Computed values

Co$_2$GaGe (Fm$\bar{3}$m) by r²SCAN -> volume 11.8 Å³/atom
MgNi$_3$H$_6$ (R$\bar{3}$m) by r²SCAN -> volume 6.7 Å³/atom
Ba$_2$LaReO$_6$ (Fm$\bar{3}$m) by r²SCAN -> volume 16.0 Å³/atom
Hf$_2$ZrB$_6$ (P6/mmm) by r²SCAN -> volume 10.0 Å³/atom
Cu$_2$Te$_3$ (C2/m) by vdW-DF-cx -> volume 22.6 Å³/atom
Zn$_4$Se$_3$S (P$\bar{4}$3m) by HSE06 -> volume 22.3 Å³/atom
CdIn$_4$As$_4$Se (R3m) by r2SCAN+rVV10 -> volume 28.2 Å³/atom
LiZrSn (P4/nmm) by r²SCAN -> volume 20.8 Å³/atom
PuRh$_3$B$_2$ (P6/mmm) by r²SCAN -> volume 13.2 Å³/atom
CuAlTe2 (I-42d) by r²SCAN -> volume 27.4 Å³/atom
Sc$_5$Co$_2$ (C2/c) by r²SCAN -> volume 19.6 Å³/atom
B1 CaTe by r²SCAN -> volume 32.5 Å³/atom [experiment: volume = 31.93 Å³/atom (diffraction)]
B3 MgSe by r2SCAN+rVV10 -> volume 26.0 Å³/atom
NaAsF$_6$ (Fm$\bar{3}$m) by r²SCAN -> volume 16.1 Å³/atom
CrGeO$_4$ (I4$_1$md) by r2SCAN+U -> volume 9.4 Å³/atom
Li$_2$CaGeO$_4$ (I$\bar{4}$2m) by HSE06 -> volume 10.9 Å³/atom [experiment: volume = 10.89 Å³/atom (diffraction)]